DFT results

At the PBE level, KYS2 (R-3m) shows a crystallographic density Dx of 3.047 g/cc, a nearest-neighbor distance averaged over all atoms of 2.880 angstrom, a lattice constant a of 4.052 angstrom, a length of lattice vector c of 22.10 angstrom and an average K-site bond length (6 nearest neighbors) of 3.211 angstrom. In experiments on it, a = 4.022 Å (α-NaFeO2 type, X-ray diffraction).
According to SCAN, FeMoPBi (P3m1) (+1.12% shear strain between [0001] and [1-100]) has a calculated Eg of 0.00 eV.
At the PBEsol level, KSn2AsBr2 (P-6m2) (+2.4% shear strain between [0001] and [11-20]) shows a minimum optical phonon frequency ω_min at the Γ point (imaginary modes negative) of 47.12 cm^-1.
According to PBEsol, 4H-Ag (P63/mmc) has a V/N of 16.6 Å3/atom. As measured, it has a volume of 18.04 Å³/atom (diffraction).